Relaxed structures from a DFT study of Er on B's site in BAs (F-43m)

They can include metastable forms and reference structures, such as a clean host or a free molecule. Learned potentials proposed many of the starting structures, and made any amorphous part.

A periodic cell (As27B26Er), relaxed in HSE06:
54
Lattice="-7.1767 0 7.1767 0 7.1767 7.1767 -7.1767 7.1767 0" pbc="T T T"
Er -0.592 0.558 0.608
B -4.687 7.097 2.416
As -3.562 3.538 3.526
As -5.957 5.933 3.537
As -8.332 8.309 3.558
B -4.76 4.734 4.738
B -9.545 9.522 4.729
B -7.142 7.119 4.752
As -5.961 3.539 5.923
As -8.356 5.938 5.934
As -3.565 5.935 5.921
As -10.742 8.324 5.919
As -5.961 8.333 5.934
As -8.347 10.718 5.919
B -4.7 2.406 7.097
B -7.143 4.747 7.12
B -2.429 4.672 7.096
B -9.548 7.139 7.136
B -4.769 7.12 7.121
B -7.162 9.524 7.136
As -8.337 3.555 8.298
As -10.744 5.931 8.314
As -5.962 5.939 8.324
As -8.358 8.334 8.327
As -3.577 8.315 8.299
As -10.756 10.73 8.301
As -5.955 10.721 8.313
As -12.767 8.538 8.542
As -8.572 12.736 8.549
B -9.544 4.731 9.515
B -7.159 7.137 9.521
B -9.552 9.529 9.528
B -4.756 9.52 9.515
B -11.95 11.927 9.535
B -14.274 9.581 9.582
B -7.122 11.84 9.59
B -9.607 14.255 9.586
As -8.35 5.93 10.707
As -10.747 8.314 10.73
As -5.953 8.327 10.708
As -8.336 10.723 10.729
As -13.15 10.786 10.775
As -10.811 13.127 10.778
B -9.598 7.114 11.846
B -7.139 9.573 11.849
B -11.951 9.535 11.925
B -9.557 11.927 11.925
B -14.331 11.978 11.974
B -12.001 14.308 11.976
As -8.547 8.521 12.764
As -10.805 10.783 13.111
As -13.275 13.254 13.228
B -9.603 9.583 14.226
B -12.004 11.981 14.296

A periodic cell (As27B26Er, charge +1, net moment 1 μB), relaxed in HSE06 with forces of up to 0.36 eV/Å left:
54
Lattice="-7.1767 0 7.1767 0 7.1767 7.1767 -7.1767 7.1767 0" pbc="T T T"
Er -0.383 0.369 0.711
As -3.569 3.552 3.511
As -5.979 5.959 3.511
As -8.336 8.322 3.554
B -2.379 2.362 4.713
B -4.775 4.754 4.699
B -7.149 7.132 4.746
As -5.976 3.575 5.892
As -8.359 5.948 5.929
As -3.596 5.957 5.889
As -10.736 8.33 5.905
As -5.965 8.342 5.93
As -8.347 10.72 5.905
B -4.712 2.43 7.021
B -2.447 4.694 7.019
B -7.149 4.759 7.118
B -9.549 7.149 7.128
B -4.775 7.132 7.118
B -7.168 9.531 7.128
As -8.338 3.56 8.297
As -10.739 5.94 8.304
As -5.969 5.953 8.319
As -8.356 8.337 8.318
As -3.577 8.322 8.298
As -10.759 10.744 8.325
As -5.958 10.721 8.304
As -12.677 8.728 8.617
As -8.746 12.658 8.614
B -9.544 4.745 9.513
B -4.79 4.775 9.543
B -7.163 7.145 9.519
B -9.543 9.526 9.524
B -4.763 9.527 9.513
B -11.878 7.12 9.554
B -14.298 9.615 9.583
B -7.141 11.857 9.552
B -9.627 14.285 9.583
As -8.351 5.941 10.706
As -10.733 8.334 10.738
As -5.959 8.334 10.705
As -8.349 10.713 10.739
As -13.146 10.803 10.793
As -10.818 13.131 10.794
B -9.585 7.126 11.857
B -11.944 9.542 11.93
B -7.146 9.561 11.862
B -9.558 11.925 11.929
B -7.161 4.809 11.97
B -4.824 7.147 11.968
As -8.471 8.445 12.865
As -10.771 10.755 13.122
As -13.217 13.205 13.209
B -9.562 9.544 14.253
B -11.967 11.95 14.295

A periodic cell (As27B26Er, charge -2), relaxed in HSE06 with forces of up to 0.13 eV/Å left:
54
Lattice="-7.1767 0 7.1767 0 7.1767 7.1767 -7.1767 7.1767 0" pbc="T T T"
Er -6.451 6.457 0.176
B -2.448 0.065 2.437
B -0.064 2.458 2.439
As -3.615 3.615 3.569
As -6.028 6.028 3.551
As -8.416 8.419 3.588
B -4.713 0.097 4.785
B -2.434 2.433 4.822
B -0.098 4.724 4.795
B -9.553 4.79 4.766
B -4.822 4.823 4.76
B -7.211 7.213 4.776
B -4.79 9.557 4.768
As -6.005 3.615 5.962
As -8.391 6.01 5.966
As -3.615 6.004 5.963
As -10.791 8.424 6.012
As -6.009 8.393 5.965
As -8.425 10.793 6.011
B -4.782 2.485 7.206
B -7.198 4.812 7.176
B -2.483 4.781 7.205
B -9.578 7.217 7.183
B -4.81 7.2 7.175
B -7.218 9.578 7.183
As -8.398 3.597 8.348
As -10.771 6.011 8.32
As -3.593 8.399 8.347
As -6.013 10.773 8.316
As -6 6.002 8.373
As -8.381 8.384 8.373
As -10.801 10.801 8.378
As -13.122 8.623 8.49
As -8.609 13.118 8.484
B -4.803 9.599 9.548
B -9.595 4.805 9.554
B -4.814 4.817 9.599
B -11.974 7.235 9.572
B -7.189 7.188 9.598
B -9.584 9.584 9.567
B -7.235 11.972 9.573
As -8.392 5.979 10.766
As -10.753 8.357 10.755
As -5.976 8.393 10.762
As -13.232 10.759 10.763
As -8.354 10.751 10.754
As -10.749 13.231 10.755
B -9.563 7.196 11.966
B -7.195 9.559 11.967
As -12.614 12.623 12.544
As -10.663 10.667 13.125
As -8.251 8.247 13.158
B -9.477 9.481 14.318
B -11.818 11.825 14.32

A periodic cell (As27B26Er, charge +2), relaxed in DD-RSH-CAM:
54
Lattice="-7.1767 0 7.1767 0 7.1767 7.1767 -7.1767 7.1767 0" pbc="T T T"
Er -7.178 7.184 0.908
As -3.587 3.591 3.51
As -6.014 6.016 3.521
As -8.337 8.343 3.522
B -2.381 2.387 4.685
B -4.794 4.795 4.684
B -7.175 7.179 4.762
As -5.995 3.64 5.897
As -8.37 5.984 5.947
As -3.641 5.999 5.894
As -10.71 8.359 5.894
As -5.981 8.375 5.947
As -8.357 10.719 5.898
B -4.702 2.472 6.95
B -2.474 4.709 6.951
B -7.165 4.802 7.147
B -9.553 7.187 7.147
B -4.797 7.171 7.147
B -7.186 9.557 7.147
As -8.368 3.607 8.317
As -10.748 5.985 8.319
As -5.989 5.994 8.348
As -8.363 8.365 8.348
As -3.602 8.373 8.319
As -5.982 10.751 8.317
As -10.764 10.768 8.458
As -12.635 8.9 8.598
As -8.892 12.636 8.597
B -9.556 4.798 9.537
B -11.89 7.207 9.55
B -4.795 9.561 9.537
B -7.144 2.472 9.552
B -4.828 4.832 9.599
B -7.175 7.179 9.557
B -2.461 7.151 9.551
B -9.524 9.526 9.599
B -7.206 11.888 9.55
As -8.369 5.985 10.74
As -5.982 8.373 10.74
As -10.716 8.364 10.814
As -8.358 10.716 10.815
As -13.169 10.82 10.817
As -10.812 13.171 10.814
B -7.187 4.822 11.968
B -9.539 7.166 11.96
B -4.812 7.192 11.961
B -7.164 9.537 11.966
B -11.953 9.58 11.96
B -9.574 11.955 11.959
As -8.373 8.368 13.139
As -13.156 13.168 13.143
As -10.763 10.768 13.157
B -9.568 9.571 14.31
B -11.959 11.963 14.31

A periodic cell (As27B26Er, charge +1, net moment 1 μB), relaxed in DD-RSH-CAM with forces of up to 0.11 eV/Å left:
54
Lattice="-7.1767 0 7.1767 0 7.1767 7.1767 -7.1767 7.1767 0" pbc="T T T"
Er -7.184 7.185 0.869
As -3.587 3.591 3.524
As -5.998 6 3.545
As -8.352 8.358 3.547
B -2.389 2.396 4.716
B -4.785 4.787 4.716
B -7.175 7.179 4.769
As -6 3.614 5.903
As -8.375 5.98 5.947
As -3.612 6.002 5.901
As -10.738 8.357 5.902
As -5.976 8.379 5.947
As -8.351 10.746 5.904
B -4.729 2.451 6.985
B -2.445 4.733 6.985
B -7.167 4.794 7.144
B -9.562 7.187 7.145
B -4.789 7.171 7.144
B -7.184 9.564 7.144
As -8.371 3.601 8.32
As -10.754 5.982 8.321
As -5.983 5.988 8.34
As -8.367 8.37 8.34
As -3.596 8.375 8.321
As -10.764 10.768 8.343
As -5.979 10.757 8.32
As -12.635 8.898 8.684
As -8.895 12.633 8.688
B -9.558 4.796 9.539
B -7.175 7.179 9.544
B -4.792 9.563 9.539
B -7.174 2.464 9.575
B -4.804 4.808 9.558
B -11.897 7.176 9.573
B -2.454 7.181 9.575
B -9.548 9.55 9.558
B -7.175 11.895 9.574
As -8.365 5.988 10.737
As -5.984 8.371 10.736
As -10.714 8.364 10.789
As -8.36 10.714 10.789
As -13.167 10.822 10.791
As -10.815 13.17 10.791
B -9.544 7.181 11.948
B -11.954 9.578 11.945
B -9.573 11.956 11.945
B -7.171 4.816 11.955
B -4.808 7.178 11.951
B -7.179 9.544 11.953
As -8.378 8.373 13.122
As -10.764 10.768 13.141
As -13.152 13.164 13.129
B -9.572 9.575 14.303
B -11.955 11.96 14.304

A periodic cell (As27B26Er), relaxed in DD-RSH-CAM with forces of up to 0.11 eV/Å left:
54
Lattice="-7.1767 0 7.1767 0 7.1767 7.1767 -7.1767 7.1767 0" pbc="T T T"
Er -0.592 0.558 0.611
B -4.688 7.094 2.416
As -3.562 3.539 3.526
As -5.956 5.933 3.536
As -8.332 8.309 3.56
B -4.76 4.734 4.738
B -9.546 9.522 4.729
B -7.141 7.118 4.752
As -5.961 3.54 5.922
As -8.357 5.938 5.934
As -3.565 5.934 5.92
As -10.741 8.324 5.919
As -5.961 8.333 5.934
As -8.346 10.718 5.918
B -4.701 2.405 7.094
B -7.142 4.747 7.12
B -2.429 4.673 7.093
B -9.548 7.139 7.137
B -4.768 7.12 7.12
B -7.162 9.524 7.136
As -8.337 3.556 8.297
As -10.745 5.93 8.313
As -5.961 5.939 8.324
As -8.357 8.334 8.327
As -3.578 8.315 8.299
As -10.755 10.73 8.299
As -5.954 10.722 8.313
As -12.766 8.542 8.546
As -8.578 12.734 8.554
B -9.543 4.731 9.514
B -7.159 7.137 9.521
B -9.552 9.529 9.528
B -4.755 9.522 9.515
B -11.95 11.926 9.535
B -14.277 9.583 9.583
B -7.119 11.841 9.589
B -9.609 14.257 9.588
As -8.349 5.929 10.707
As -10.747 8.312 10.73
As -5.953 8.327 10.707
As -8.334 10.723 10.729
As -13.149 10.785 10.775
As -10.812 13.126 10.779
B -9.597 7.112 11.847
B -7.137 9.572 11.849
B -11.951 9.534 11.925
B -9.556 11.927 11.925
B -14.331 11.978 11.975
B -12.002 14.309 11.977
As -8.548 8.522 12.764
As -10.805 10.782 13.109
As -13.277 13.257 13.228
B -9.604 9.582 14.227
B -12.004 11.981 14.294

A periodic cell (As27B26Er, charge +1, net moment 1 μB), relaxed in DD-RSH-CAM with forces of up to 0.48 eV/Å left:
54
Lattice="-7.1767 0 7.1767 0 7.1767 7.1767 -7.1767 7.1767 0" pbc="T T T"
Er -7.309 7.308 0.804
As -3.58 3.561 3.499
As -5.992 5.969 3.509
As -8.35 8.332 3.539
B -2.39 2.371 4.701
B -4.782 4.759 4.689
B -7.164 7.147 4.744
As -5.997 3.584 5.876
As -8.367 5.951 5.924
As -3.606 5.974 5.873
As -10.741 8.33 5.887
As -5.968 8.349 5.924
As -8.348 10.724 5.887
B -4.741 2.42 6.967
B -2.443 4.715 6.966
B -7.158 4.764 7.118
B -4.779 7.14 7.117
B -9.556 7.158 7.121
B -7.176 9.537 7.12
As -8.355 3.568 8.298
As -10.745 5.95 8.297
As -5.975 5.959 8.315
As -8.36 8.342 8.312
As -3.584 8.338 8.298
As -10.762 10.745 8.31
As -5.968 10.727 8.295
As -8.856 12.623 8.65
As -12.626 8.86 8.676
B -9.549 4.763 9.515
B -4.795 4.779 9.535
B -11.895 7.133 9.542
B -7.168 7.151 9.517
B -9.543 9.525 9.52
B -4.781 9.532 9.513
B -7.157 11.869 9.54
B -7.16 2.445 9.572
B -2.455 7.143 9.567
As -8.357 5.957 10.71
As -5.976 8.34 10.711
As -10.713 8.339 10.753
As -8.357 10.694 10.751
As -13.157 10.806 10.783
As -10.818 13.139 10.779
B -9.553 7.149 11.9
B -4.816 7.147 11.946
B -11.945 9.549 11.924
B -7.173 9.532 11.903
B -9.563 11.928 11.922
B -7.164 4.803 11.952
As -8.393 8.367 13.029
As -10.757 10.741 13.118
As -13.17 13.16 13.159
B -9.556 9.538 14.278
B -11.948 11.932 14.286

A periodic cell (As27B26Er, charge -2), relaxed in DD-RSH-CAM with forces of up to 0.12 eV/Å left:
54
Lattice="-7.1767 0 7.1767 0 7.1767 7.1767 -7.1767 7.1767 0" pbc="T T T"
Er -6.446 6.452 0.195
B -2.452 0.069 2.439
B -0.068 2.463 2.442
As -6.03 6.029 3.549
As -3.615 3.615 3.567
As -8.417 8.421 3.587
B -4.719 0.095 4.787
B -2.435 2.434 4.822
B -0.095 4.73 4.798
B -9.552 4.789 4.765
B -4.823 4.824 4.757
B -7.212 7.214 4.775
B -4.79 9.556 4.767
As -6.007 3.617 5.959
As -8.391 6.01 5.964
As -3.617 6.006 5.96
As -10.791 8.423 6.011
As -6.009 8.393 5.963
As -8.423 10.793 6.011
B -4.783 2.487 7.201
B -7.199 4.814 7.175
B -2.485 4.781 7.201
B -9.577 7.216 7.183
B -4.811 7.2 7.175
B -7.218 9.577 7.182
As -8.399 3.598 8.346
As -10.766 6.011 8.321
As -3.594 8.401 8.345
As -6.013 10.767 8.317
As -6.001 6.002 8.371
As -8.381 8.383 8.372
As -10.802 10.801 8.375
As -13.119 8.631 8.494
As -8.617 13.115 8.488
B -9.595 4.804 9.556
B -4.815 4.817 9.597
B -11.972 7.234 9.573
B -7.188 7.188 9.598
B -9.584 9.584 9.566
B -4.802 9.598 9.55
B -7.234 11.971 9.573
As -8.392 5.981 10.764
As -10.752 8.357 10.754
As -5.979 8.393 10.76
As -8.353 10.75 10.752
As -13.231 10.762 10.764
As -10.751 13.23 10.755
B -9.562 7.197 11.968
B -7.195 9.558 11.968
As -12.608 12.617 12.543
As -10.661 10.664 13.122
As -8.247 8.242 13.162
B -9.475 9.479 14.319
B -11.815 11.821 14.323
